compound  space group  system  method  remark  result  experimental value
Ti4IrAu  P4/mmm, #123  Pt(Ir), 1 in every 4 substituted  HSEsol  -  density of states within about 0.4 eV of the Fermi energy 0.351 states/eV per atom  -
Sn2S3Te  P3m1  neutral S vacancy (site 5 of 6), 48-atom cell  r2SCAN  -  density of states within about 0.4 eV of the Fermi energy 0.202 states/eV per atom  -
TiPdNi4  F-43m  neutral Ti-on-Pd antisite, 24-atom cell  HSE06  -  density of states within about 0.4 eV of the Fermi energy 0.521 states/eV per atom  -
Mg9AlPd4Cu2  P1, #1  near pair  HISS  -  density of states within about 0.4 eV of the Fermi energy 0.272 states/eV per atom  -
Ti3Nb2Ru6Al  Pmm2  V substituting for Ti (next to 8 Ru), 1 in 6  PBEsol  doubtful: the average over energy may be far from the value at the Fermi level itself, and can even change the other way  density of states within about 0.4 eV of the Fermi energy 0.683 states/eV per atom  -
SrMo31  Fm-3m, #225  -  PBEsol  -  density of states within about 0.4 eV of the Fermi energy 0.622 states/eV per atom  -
Zr10Si7  P-31m, #162  Vac(Zr)^{0} (site 1 of 3), 34 atoms per supercell  HSE06  -  density of states within about 0.4 eV of the Fermi energy 0.443 states/eV per atom  -
Y4AlS3  Cmmm, #65  O(S) (site 2 of 2), 1 in every 12 substituted  r2SCAN  -  density of states within about 0.4 eV of the Fermi energy 0.354 states/eV per atom  -
A15 Nb3Pt  Pm-3n  Rh substituting for Pt, 1 in 8  HISS  -  density of states within about 0.4 eV of the Fermi energy 0.797 states/eV per atom  -
tetragonal Fe2B  -  -  HSE06  -  density of states within about 0.4 eV of the Fermi energy 0.301 states/eV per atom; spin polarisation in the vicinity of the Fermi level -19.04 %; maximum site-projected spin moment 2.817 Bohr magnetons  ordered moment 1.9 μB (tetragonal CuAl2-type, for Fe)
ScRh3Si7  R-3c, #167  Sn(Si) (9-fold site), 1 in every 28 substituted  r²SCAN+SOC  -  density of states within about 0.4 eV of the Fermi energy 0.191 states/eV per atom  -
Ni3GeSi2  P21/m  neutral Ge-on-Ni antisite (next to 2 Ge, 4 Ni and 4 Si), 24-atom cell  LDA  -  density of states within about 0.4 eV of the Fermi energy 0.373 states/eV per atom  -
Ti2V2AlN3  P63/mmc, #194  O(N) (next to 6 Ti), 5.56% O-doped  r2SCAN  -  density of states within about 0.4 eV of the Fermi energy 0.532 states/eV per atom  -
V7Pd  I4/mmm  Au substituting for Pd, 1 in 4  HSE06  -  density of states within about 0.4 eV of the Fermi energy 0.669 states/eV per atom  -
La2Au7Al3  P2/m  -  LDA  -  density of states within about 0.4 eV of the Fermi energy 0.469 states/eV per atom  -
Mg2TiIn3S8  R-3m, #166  Bi(Mg), 1 in every 4 substituted  HSEsol  -  density of states within about 0.4 eV of the Fermi energy 0.163 states/eV per atom; spin polarisation in the vicinity of the Fermi level 34.84 %; total magnetization of the cell 2.422 Bohr magnetons; maximum site-projected spin moment 0.931 Bohr magnetons  -